First-principles data

## tetragonal Ti4TaIr (space group No. 123), (1 1 0)-oriented surface, slab: large
RPBE results
adsorption energy of O by RPBE: -3.033 eV

## orthorhombic Hg2CdTe2Se (space group No. 36)
HSE06+D3 results
energy of formation: -0.32 eV/atom

## hexagonal Zr5Pb3Sn (space group No. 193), (10-10)-oriented surface
RPBE results
adsorption energy of CO by RPBE: -2.174 eV

## tetragonal ZrNbNi6 (space group No. 123)
r²SCAN results
shear modulus: 47 GPa
Young's modulus: 132 GPa

## monoclinic Y12Bi3AsO28 (space group No. 12), (1 0 0)-oriented surface
r²SCAN results
surface energy: 1.09 J/m2

## monoclinic Sc5O2 (space group No. 15)
r2SCAN+rVV10 results
net moment: 0.00 μB/atom

## cubic Mn2Ti3O8 (space group No. 212)
HSE06 results
calculated band gap: 3.67 eV

## monoclinic Hf5NbC6 (space group No. 12)
r²SCAN results
density: 11.95 g/cm³
energy above competing phases: -4 meV/atom
cohesive energy: 8.02 eV/atom
states at Fermi level: 0.16 per eV per atom

## monoclinic Zn16Hf7OsO32 (space group No. 12)
r2SCANh results
energy of formation: -2.37 eV/atom

## monoclinic Na3GeTe3 (space group No. 14), neutral tellurium monovacancy (V_Te), Te-rich regime
r2SCAN+rVV10 results
defect formation energy: 1.30 eV

## monoclinic Na3GdI2Br4 (space group No. 14)
r²SCAN results
bulk modulus: 16 GPa

## CeRuGa2 (space group P21/m)
r²SCAN results
net moment: 0.00 μB/atom

## RuSi15C16 (space group Cm), (041) surface
r²SCAN results
surface energy: 2.48 J/m2

## AgCdInS3 (space group Cm), neutral In vacancy, In-rich
r²SCAN results
defect formation energy: 4.20 eV

## orthorhombic Rb3TaSe4 (space group No. 62)
r2SCAN+rVV10 results
hole self-trapping energy: 0.09 eV
depth of the self-trapped hole's level: 0.42 eV

## orthorhombic CsYZnTe3 (space group No. 63)
r²SCAN results
energy of formation: -1.32 eV/atom

## orthorhombic barium indate, tungsten-on-barium substitution (W_Ba)
the study of a defect in HSE06 (with r2SCAN's lattice and size correction) results
defect's deepest level by HSE06, from the nearer band edge: 1.07 eV

## ScTi4N5 (space group C2/m)
r²SCAN results
net moment: 0.00 μB/atom

## BiHgO3 (space group R-3c)
r2SCAN+rVV10 results
density: 10.38 g/cm³
energy above competing phases: 72 meV/atom
cohesive energy: 3.18 eV/atom
states at Fermi level: 0.29 per eV per atom

## ScNbSi (space group P4/nmm)
revTPSS results
volume: 18.3 Å³/atom

## orthorhombic ScSe3 (space group No. 63)
r2SCAN+D4 results
net moment: 0.00 μB/atom

## Cu15Si4 (space group I-43d)
r²SCAN results
volume: 11.7 Å³/atom
experiment: volume 11.99 Å³/atom (diffraction)

## cubic dicalcium stannide
r²SCAN results
shear modulus: 23 GPa
Young's modulus: 57 GPa

## monoclinic Ti8ON3 (space group No. 12)
PBEsol results
energy of formation: -1.54 eV/atom

## alpha-germanium nitride, (10-11)-oriented surface
r2SCAN+rVV10 results
remark: may be polar
surface energy: 2.42 J/m2

## monoclinic SrAgO2 (space group No. 12), (2 0 -1)-oriented surface
r²SCAN results
surface energy: 0.77 J/m2

## aluminum, (1 1 1)-oriented surface
r2SCAN+rVV10 results
work function: 4.13 eV
experiment: work function 4.24 eV ((111) face, clean surface)

## In2Ga3As3S3 (space group Pmm2), (121) surface
r2SCAN+rVV10 results
surface energy: 0.78 J/m2

## orthorhombic Ti3S (space group No. 63)
r²SCAN results
net moment: 0.00 μB/atom

## trigonal LiOs2O6 (space group No. 150)
r²SCAN results
net moment: 0.00 μB/atom

## Li3CuAg4 (space group I4/mmm)
r²SCAN results
volume: 15.1 Å³/atom

## tetragonal CuGa2Te4 (space group No. 121)
r²SCAN results
density: 5.75 g/cm³
energy above competing phases: 40 meV/atom
cohesive energy: 2.97 eV/atom
states at Fermi level: 0.50 per eV per atom